Calculated properties

| crystal | symmetry | case | measured | functional | remark | result |
|---|---|---|---|---|---|---|
| wurtzite-kesterite Ag$_{2}$ZnSiS$_{4}$ | - | - | - | DFT (r2SCAN) | - | mean atomic volume 20.8 Å³/atom |
| FeSi | Pm-3m | +2% biaxial strain in the (110) plane, other dimensions held | - | TPSS | doubtful: the average over energy may be far from the value at the Fermi level itself, and can even change the other way | DOS near E$_{F}$ (about ±0.2 eV) 0.334 states/eV per atom |
| NbRuCo$_{2}$ | P4/mmm, No. 123 | [001], [110] shear strain component = +3% | - | PET-MAD-S 1.6 (machine-learned potential) | - | E(ε) − E(0) 5.916 meV/atom; σ$_{shear}$ 4.985 GPa |
| Al$_{2}$Cu | C2/c, No. 15 | - | Al2Cu (Al2Cu type, I4/mcm): band gap 0 eV (a metal, no gap) | OFR2 | - | theoretical band gap E$_{g}$ 0.00 eV |
| ordered CsSr$_{0.5}$Ca$_{0.5}$Cl$_{3}$ | Fm-3m, No. 225 | - | - | hybrid DFT (HSE06) | - | D$_{calc}$ 2.915 g/cm³; mean nearest-neighbour distance 2.976 Å; a 11.14 Å; average Cl-site bond length (2 nearest neighbors) 2.784 Å |
| CoNi$_{3}$Te$_{4}$O$_{4}$ | I4mm, No. 107 | - | - | DFT (r2SCAN) | doubtful | Γ-point frequency of the computational cell's topmost phonon branch 592.3 cm^-1 |
| TiTa$_{5}$C$_{6}$ | P-3m1, No. 164 | - | TiTa5C6 (alloy, Fm-3m): Young's modulus 544 GPa | PET-OMat-S (machine-learned potential) | - | isotropic shear modulus μ (Hill approximation) 179.9 GPa; polycrystalline Young's modulus (Hill) 450.6 GPa; elastic stiffness constant C$_{11}$ 535.1 GPa; elastic stiffness constant C$_{12}$ 175.8 GPa; elastic stiffness constant C$_{13}$ 204.4 GPa; elastic stiffness constant C$_{33}$ 495.3 GPa |
| SrTiF$_{6}$ | R-3m, No. 166 | -2.25% biaxial strain parallel to (0001), zero out-of-plane strain | - | DFT (r2SCAN) | - | lowest optical-branch frequency at the BZ center (negative for an imaginary mode) -75.87 cm^-1; relative permittivity ε$_{r}$ (electronic contribution, averaged over directions) 2.577; direction-averaged n(0) 1.605; birefringence (n$_{e}$ − n$_{o}$) 0.039 |
| Rb2AlF6 | P-3m1 | - | - | DFT (r2SCAN) | without LO-TO splitting | top zone-centre optical mode 579 cm^-1 |
| Ru2CO | I41/amd | - | - | DFT (r2SCAN) | - | formation energy from the elements 0.25 eV per atom |
| Ti2CoGa | F-43m | - | - | HSEsol | doubtful | largest on-site spin moment 1.470 Bohr magnetons |
| LaPt3Al2 | P6/mmm | +2.25% shear strain between [0001] and [11-20] | - | HSE12s | - | theoretical band gap E$_{g}$ 0.00 eV |
| V$_{4}$MoAl | P4/mmm, No. 123 | at 2 gigapascals | - | DFT (r2SCAN) | - | a 3.066 Å; cell length c 8.777 Å; D$_{calc}$ 6.574 g/cm³; mean nearest-neighbour distance 2.579 Å; shortest Al–neighbor distance in the first coordination shell 2.653 Å; first-shell Al bond distance (max.) 3.066 Å |
| HfMoS3Te | P3m1 | at 2 GPa | - | DFT (LDA) | - | DOS near E$_{F}$ (about ±0.2 eV) 0.639 states/eV per atom |
| TaVMoRu | P4mm | - | - | HSEsol | - | DOS near E$_{F}$ (about ±0.2 eV) 0.246 states/eV per atom; average Fermi velocity 4.782 10⁵ m/s |
| TaCo$_{2}$Cu | P4/mmm, No. 123 | - | - | DFT-PBEsol | - | DOS near E$_{F}$ (about ±0.2 eV) 0.170 states/eV per atom; average Fermi velocity 4.178 10⁵ m/s; isotropic shear modulus μ (Hill approximation) 118.6 GPa; polycrystalline Young's modulus (Hill) 306.4 GPa; elastic stiffness constant C$_{11}$ 368.1 GPa; elastic stiffness constant C$_{12}$ 154.7 GPa |
| alpha-As$_{2}$Te$_{3}$ | - | -3% strain applied along the [001] axis | - | r²SCAN+D3(BJ) | - | first-shell Te bond distance (max.) 3.221 Å; average lateral strain 0.722 % |
| wurtzite CdO | - | (10-10)-plane biaxial strain: +3% | - | DFT (LDA) | - | lowest optical-branch frequency at the BZ center (negative for an imaginary mode) 46.37 cm^-1 |
| TaTiN$_{2}$ | Pmma, No. 51 | using the TaMoN$_{2}$ cell parameters | - | HSE12+SOC | - | DOS near E$_{F}$ (about ±0.2 eV) 0.342 states/eV per atom |
| CrPtS$_{2}$ | R-3m, No. 166 | - | - | DFT (LDA) | - | DOS near E$_{F}$ (about ±0.2 eV) 0.791 states/eV per atom; average Fermi velocity 3.011 10⁵ m/s; spin polarization near the Fermi level 28.86 %; largest on-site spin moment 0.522 Bohr magnetons |
| WMoRu$_{5}$Ag | Amm2, No. 38 | - | - | r²SCAN+SOC | - | DOS near E$_{F}$ (about ±0.2 eV) 0.742 states/eV per atom |
| ordered Sc$_{0.25}$Ga$_{0.25}$Al$_{0.5}$N | R3m, No. 160 | - | - | AM05 | - | electron effective mass m* 1.91 m_0 |
| WP | I4$_{1}$md, No. 109 | - | - | DFT-PBEsol | - | DOS near E$_{F}$ (about ±0.2 eV) 0.530 states/eV per atom; average Fermi velocity 4.826 10⁵ m/s; directionally averaged bare plasma frequency 5.112 eV; ħω_p,ab 4.986 eV; intraband plasma frequency ω$_{p}$ (E ∥ c) 5.355 eV; direction-averaged ρλ 10.19 10⁻¹⁶ Ω m² |
| MgAg$_{6}$Al | P-6m2, No. 187 | - | - | DFT-PBEsol | - | lowest optical-branch frequency at the BZ center (negative for an imaginary mode) 55.74 cm^-1; e-ph resistivity at room temperature (I ∥ ab) 6.882 micro-ohm cm; ρ$_{ph}$(300 K) along c 4.549 micro-ohm cm; total EPC strength λ 0.264; electronic mean free path at room temperature 20.21 nm |